We ran r2SCAN on NbV4Ru5 [P4/mmm, #123] and found that its calculated E_gap is 0.00 eV.

We ran HSE06 on C11H9F2NO2 [P-1, #2] and found that its calculated E_gap is 3.47 eV.

When MgMnF4 [Cm, #8] is calculated with HSE06, the calculated E_gap is 5.85 eV.

We ran HSE06 on C44H22F4N4 [P-1, #2] and found that its calculated E_gap is 0.80 eV.

When CdPdO3 [R-3, #148] is calculated with HSE06, the calculated E_gap is 2.46 eV.

When spinel CuInSnS4 [Imma, #74] is calculated with HSE06, the calculated E_gap is 1.31 eV. In experiments on CuInSnS4 (alloy, Fd-3m), the band gap is 1.58 eV (80 K, photoluminescence).

We ran HSE06 on Ca2YScS4 [P2/m, #10] and found that its calculated E_gap is 0.00 eV.

We ran r2SCAN on LaRhGe3 [I4mm, #107] and found that its calculated E_gap is 0.00 eV. In experiments on it, the band gap is 0 eV (a metal, no gap).

When NiRuRh2 [P4/mmm, #123] is calculated with HSE06, the calculated E_gap is 0.00 eV.

When RbLiSeO4 [P63, #173] is calculated with HSE06, the calculated E_gap is 6.12 eV.

We ran GW (G0W0 from r²SCAN) on CaBr2·6H2O [P321, #150] and found that its calculated E_gap is 7.13 eV.

We ran GW (G0W0 from r²SCAN) on Li8TaNb7O24 [R3, #146] and found that its calculated E_gap is 5.40 eV.

When CsNH2SO3 [P21/c] is calculated with HSE06, the calculated E_gap is 7.03 eV.

We ran r2SCAN on Ti6MoIn [R-3m, #166] and found that its calculated E_gap is 0.00 eV.

We ran HSE06 on Rb2SrNp2O7 [I4/mmm] and found that its calculated E_gap is 2.40 eV.

When BaNdCuO2(BO3) [P4bm, #100] is calculated with HSE06 (remark: 4f levels left out), the calculated E_gap is 2.84 eV.

When KMnP4O12 [C2/m, #12] is calculated with HSE06, the calculated E_gap is 3.62 eV.

When Ba2Ca2P2O [I4/mmm, #139] is calculated with GW (G0W0 from r²SCAN), the calculated E_gap is 1.49 eV.

When Sc6CSe3S2 [C2/m, #12] is calculated with HSE06, the calculated E_gap is 0.00 eV.

We ran HSE06 on LiAl5S8 [F-43m, #216] and found that its calculated E_gap is 3.15 eV.

We ran r²SCAN+rVV10 on Tl2InGaBr6 [R-3, #148] and found that its calculated E_gap is 1.64 eV.

When CePmO2Te [I4mm, #107] is calculated with HSE06 (remark: 4f levels left out), the calculated E_gap is 2.40 eV.

When CsKZn2Sb2 [P-3m1, #164] is calculated with HSE06, the calculated E_gap is 1.29 eV.

We ran HSE06 on Pt3Bi2Sb2 [P21/c, #14] and found that its calculated E_gap is 0.00 eV.

We ran HSE06 on GaTi2V2Se8 [Imm2] and found that its calculated E_gap is 0.93 eV.

We ran HSE06 on Sm2Ti2O7 (samarium dititanate) [Fd-3m, #227] (remark: 4f levels left out) and found that its calculated E_gap is 4.48 eV. As measured, Sm2Ti2O7 (Fd-3m) has a band gap of 3.5 eV.

When Co8NiSi4B2 [I-42m, #121] is calculated with r2SCAN, the calculated E_gap is 0.00 eV.

When YFeGe2O7 [C2/m, #12] is calculated with HSE06, the calculated E_gap is 4.18 eV.

We ran HSE06 on CsKFe2I8 [C2/m, #12] and found that its calculated E_gap is 2.18 eV.

When Rb4Cd2PbSn [Amm2, #38] is calculated with HSE06, the calculated E_gap is 0.44 eV.

When Cs3(SeO4)2 [C2, #5] is calculated with HSE06, the calculated E_gap is 2.16 eV.

We ran HSE06 on BaCaCoO4 [P21/m, #11] and found that its calculated E_gap is 3.25 eV.